{"formula": "Zn3BeTe4", "sg": "P-43m, cubic", "case": "start: r²SCAN", "xc": "GW (G₀W₀@r²SCAN)", "calculated VBM–CBM gap [eV]": 3.15}
{"formula": "Ba2SbI", "sg": "R-3m, rhombohedral", "xc": "r²SCAN+rVV10", "lowest Γ-point optical vibrational wavenumber [cm-1]": 58, "ω_max(Γ) with LO–TO splitting [cm-1]": 143}
{"formula": "lithium scandium oxide", "sg": "I41/amd, tetragonal", "xc": "DFT-r2SCAN", "LTC in the direction of easiest heat flow at 300 K from the phonon Boltzmann equation at the r2SCAN level [W/(m·K)]": 5.72, "phonon mean free path at which the normalized cumulative κL reaches 0.5 (BTE with r2SCAN, T = 300 K) [nm]": 47.0, "lattice contribution to the thermal conductivity at 300 K (directional average, single isotope per element, r2SCAN + BTE) [W/(m·K)]": 5.65}
{"formula": "NaZnP", "sg": "P4/nmm, tetragonal", "xc": "DFT-HSE06", "calculated VBM–CBM gap [eV]": 1.77}
{"formula": "inverse perovskite La3SnN", "xc": "DFT-PBEsol", "relative temperature coefficient of the electron-phonon resistivity, d(ln ρ)/dT, at 300 K [% per K]": 0.36}
{"formula": "HfBeSi", "sg": "P63/mmc, hexagonal", "xc": "linear response in PBEsol", "λe-ph": 0.11}
{"formula": "LiSiB", "sg": "F-43m, cubic", "xc": "DFT-r2SCAN", "calculated VBM–CBM gap [eV]": 0.34}
{"formula": "cesium hexafluorostannate(IV)", "sg": "P-3m1, trigonal", "xc": "DFT-r2SCAN", "remark": "without LO-TO splitting", "highest phonon wavenumber at q = 0 (without LO–TO splitting) [cm-1]": 556}
{"formula": "Cs2PbF6", "sg": "P-3m1, trigonal", "xc": "DFT-r2SCAN", "magnetic moment per atom [Bohr magnetons per atom]": 0.00}
{"formula": "O3-NaScO2", "sg": "R-3m", "xc": "DFT-r2SCAN", "mean atomic volume [Å^3/atom]": 11.6, "observed": "volume 11.77 Å³/atom (diffraction)"}
{"formula": "L10 PtZn", "xc": "DFT-PBEsol", "electron-phonon-coupling-weighted log-average phonon energy [meV]": 12.1, "twice the first moment of the Eliashberg function α²F(ω) [meV²]": 33}
{"formula": "β-hafnium chloronitride", "xc": "DFT-HSE06", "calculated VBM–CBM gap [eV]": 3.22, "observed": "band gap 3.5 eV (β, indirect, approximate)"}
{"formula": "KLiS", "sg": "P4/nmm, tetragonal", "case": "temperature: 300", "xc": "Boltzmann equation in PET-MAD (on a structure that the potential relaxed and DFT didn't)", "MFP below which phonons contribute 50% of κ_lat at 300 K (ML potential, BTE) [nm]": 13.6}
{"formula": "LiBaAs", "sg": "P-6m2, hexagonal", "xc": "DFT-r2SCAN", "ΔEf [eV/atom]": -1.14}
{"formula": "Cr3GaN", "sg": "P-4m2, tetragonal", "xc": "DFT-r2SCAN", "D_calc [g/cm3]": 6.35, "decomposition energy ΔEd (compound minus competing phases) [meV atom⁻¹]": 41, "E_coh [eV/atom]": 3.97, "N(EF) [per eV per atom]": 0.48}
{"formula": "lithium hexafluorotitanate", "sg": "P42/mnm, tetragonal", "xc": "r²SCAN, of the electrons alone, at long wavelengths", "Δn": 0.023, "refraction index": 1.548}
{"formula": "hieratite (KSF)", "xc": "DFT-r2SCAN", "ΔEf [eV/atom]": -3.42, "observed": "formation enthalpy -2956 kJ/mol (298 K)"}
{"formula": "KNaO", "sg": "P4/nmm, tetragonal", "xc": "DFT-r2SCAN", "mean atomic volume [Å^3/atom]": 16.2}
{"formula": "sodium hexafluorostannate(IV)", "sg": "P42/mnm, tetragonal", "xc": "r²SCAN+rVV10", "magnetic moment per atom [Bohr magnetons per atom]": 0.00}
{"formula": "Ni2TiAl", "sg": "Fm-3m, cubic", "xc": "PBEsol, Reuss's bound at 300 K", "PBEsol Reuss bulk modulus KR at 300 K [GPa]": 173}
{"formula": "OsBi2", "sg": "I4/mcm, tetragonal", "xc": "DFT-r2SCAN", "magnetic moment per atom [Bohr magnetons per atom]": 0.00}
{"formula": "WRh3", "sg": "P63/mmc, hexagonal", "xc": "DFT-r2SCAN", "electron-phonon resistivity at 300 K [uOhm cm]": 21.6}
{"formula": "chalcopyrite BeSnAs2", "case": "start: r²SCAN", "xc": "GW (G₀W₀@r²SCAN)", "calculated VBM–CBM gap [eV]": 1.53}
{"formula": "KCaAs", "sg": "P4/nmm", "xc": "DFT-r2SCAN", "magnetic moment per atom [Bohr magnetons per atom]": 0.00}